Simulation summary

DFT (PBEsol) run on BaInAlF6 (P312) finished: calculated smallest direct gap = 4.143 eV
DD-RSH-CAM run on PN₂Cl₅ (P1) finished: calculated smallest direct gap = 6.747 eV
BLYP run on ZnCdPb₂Se₄ (Pm), at 0.5 gigapascals finished: calculated smallest direct gap = 1.712 eV
HSE06 hybrid DFT run on 2H-CuScO₂, +1.2% shear, axes [1-100] and [11-20] finished: calculated smallest direct gap = 3.799 eV, energy relative to the unstrained cell = 0.454 meV/atom, shear stress = 0.938 GPa; vs expt.: unstrained CuScO2 (3-layer polytype, R-3m): optical gap = 3.88 eV (powder, UV-vis absorption spectra)
HSE06 hybrid DFT run on GaCdAgTe₂Se (Cc), +3% biaxial (100) strain at constant perpendicular cell length finished: calculated smallest direct gap = 0.844 eV, mean in-plane stress, positive in tension = 2.816 GPa
LAK run on CdZrSi2O7 (C2) finished: calculated smallest direct gap = 4.422 eV
DFT (PBEsol) run on In2Ti2O7 (C2/m) finished: calculated smallest direct gap = 3.249 eV
GLLB-SC run on Ag₂SiO₃ (silver metasilicate) (P2₁2₁2₁) finished: calculated smallest direct gap = 1.713 eV